r2SCAN+rVV10 gives AgIn2AsTe2 in I-4m2 a bulk modulus of 49 GPa.
r²SCAN gives NpNiGa in P-62m a V/N of 17.7 Å^3/atom.
r2SCAN+U predicts that Ba2NiWO6 in Fm-3m has a theoretical direct band gap of 3.70 eV. In experiments on it, the band gap is 3.2 eV (powder, UV-visible diffuse reflectance).
HSE predicts that ordered Rb0.5K0.5Cl in R-3m has a theoretical band gap of 6.45 eV.